* L10 NiFe (space group P4/mmm): MS-PBEl DOS near EF (about ±0.4 eV) 0.618 states/eV per atom, spin polarization P close to the Fermi level -43.50 %, max. atomic spin moment ms 2.738 μ_B [experimental value: Fe0.5Ni0.5 (alloy, Fm-3m): ordered moment 2.54 μB (single crystal, for Fe, 300 K, disordered, neutron scattering)]
* Ir3Rh, film, in (0001) orientation,, about 11 Å thick, with Zn for the outermost Ir: r2SCAN meta-GGA (remark: doubtful) DOS near EF (about ±0.2 eV) 0.888 states/eV per atom
* (110)-oriented Hf3Cu surface (space group P4/mmm), 4.4 Å film: MS-PBEl WF 3.85 eV
* Nb2Sn3S6Se4 (space group Cm), free-standing 2D crystal, 2 layers: HSE06+D3(BJ) theoretical direct band gap 0.684 eV
* Au4CuGa2 (space group Pbam): SevenNet-l3i5 (machine-learned potential) incompressibility 74 GPa
* Sc2Ag3 (space group I4/mmm), neutral Sc-on-Ag antisite (next to 6 Ag and 8 Sc), 25-atom cell, Sc-rich: r2SCAN+D3(BJ)-ATM+SOC (remark: doubtful: it includes the strain energy of another functional's geometry) formation energy E_f 0.57 eV
* (11-20)-oriented HgZnSSe surface (space group R3m), 6.0 Å film: GGA-PBEsol electron affinity χ 4.30 eV
* Mg2Cd2S3Te (space group R3m), neutral vacant S site (next to 3 Cd and 1 Mg), 32-atom cell, from the pure elements: r2SCAN meta-GGA formation energy E_f 3.70 eV
* TiMoTaC3 (space group C2/m): MS-PBEl DOS near EF (about ±0.4 eV) 0.377 states/eV per atom
* Mo3Re2S10 (space group Cm), free-standing 2D crystal, 2 layers: r2SCAN meta-GGA VBM depth below vacuum 4.52 eV
* Fe3N2 (space group Pnma), (001) surface, 11.0 Å film: r2SCAN meta-GGA magnetic moment 1.69 μ_B/atom
* Mo6PtNi (space group P4/mmm), neutral antisite Mo on the Pt sublattice, 32-atom cell: AM05 DOS near EF (about ±0.4 eV) 0.943 states/eV per atom
* ikunolite (Bi4S3) (space group R-3m): r2SCAN meta-GGA DOS near EF (about ±0.4 eV) 0.171 states/eV per atom
* Zr3MoAl2N2 (space group P3m1): BEEF-vdW (remark: doubtful: it includes the strain energy of another functional's geometry) formation energy from the elements -0.83 eV per atom
* MoVS3Se (space group Cm), free-standing 2D crystal, 2 layers: DFT-LDA (remark: doubtful) WF 6.12 eV
* Z-phase TaCrN: GGA-PBEsol (remark: without LO-TO splitting) highest-frequency Γ mode without LO–TO splitting 591 cm-1
* MnB (space group Cmcm): r2SCAN meta-GGA unit-cell edge length a 2.973 Å, unit-cell edge length b 7.623 Å, cell parameter along the c axis 2.944 Å, crystallographic density Dx 6.545 g/cm^3, average nearest-neighbor distance 1.987 Å, smallest interatomic separation 1.804 Å [experimental value: a = 3.01, b = 7.639, c = 2.942 Å (single crystal, single-crystal X-ray diffraction, on the paper's own axes); MnB (Pnma): density 6.2 g/cm³ (288 K)]
* Rh3Cu2Ag2 (space group Cmcm): GGA-PBEsol average volume per atom 13.9 A^3/atom
* Hf4TeSe3H4I4 (space group R3m): DFT-LDA (remark: doubtful: it includes the strain energy of another functional's geometry) formation energy from the elements -1.12 eV per atom
* Pb2Cd6Se4Te3S (space group Fmm2): PET-OMat-S (machine-learned potential) average volume per atom 34.2 A^3/atom
* CrBO4 (space group I-4): r2SCAN+rVV10 max. atomic spin moment ms 1.008 μ_B
* V5Cr3 (space group P4/mmm), (110) surface, 10.2 Å film: HSE12s (remark: doubtful: it includes the strain energy of another functional's geometry) surface formation energy 3.04 J/m²
* Sr5Pb3F (space group Fmmm), O substituting for F, 1 in 4: GGA-PBEsol energy of substitution 0.93 eV
* ScAgSn (space group P-6m2): GGA-PBEsol theoretical bandgap energy 0.00 eV
* Pd2AuZn, film, in (110) orientation,, about 9 Å thick, with Ag for the outermost Au: DFT-LDA theoretical bandgap energy 0.00 eV
* (11-20)-oriented Pd2NiGe4 surface (space group R-3m), 5.8 Å film: HSE06 hybrid DFT WF 4.77 eV
* Ti8Ta2Rh (space group P-1), Mn substituting for Ti (next to 1 Rh, 1 Ta and 9 Ti), 1 in 24: r2SCAN+rVV10 (remark: doubtful: it includes the strain energy of another functional's geometry) energy of substitution 0.21 eV
* RbBeI3 (space group C2/m), (001) surface, 18.0 Å film: HISS theoretical bandgap energy 5.36 eV
* Co2AuTe4 (space group I41/amd), Br substituting for Te, 1 in 16: WC DOS near EF (about ±0.4 eV) 0.516 states/eV per atom
* stannite Cu2HgSiTe4: M08-HX theoretical bandgap energy 3.16 eV
* CaRuBN (space group P4/nmm): SCAN+rVV10 DOS near EF (about ±0.4 eV) 0.470 states/eV per atom
* Mg2SiO4 (space group Fddd), Al substituting for Si, 1 in 4: EV93 theoretical largest spacing between adjacent energy levels near the Fermi level 4.561 eV, theoretical occupied-unoccupied gap 0.000 eV [experimental value: undoped Mg2SiO4 (Pnma): optical gap 8.4 eV (optical absorption and reflectivity)]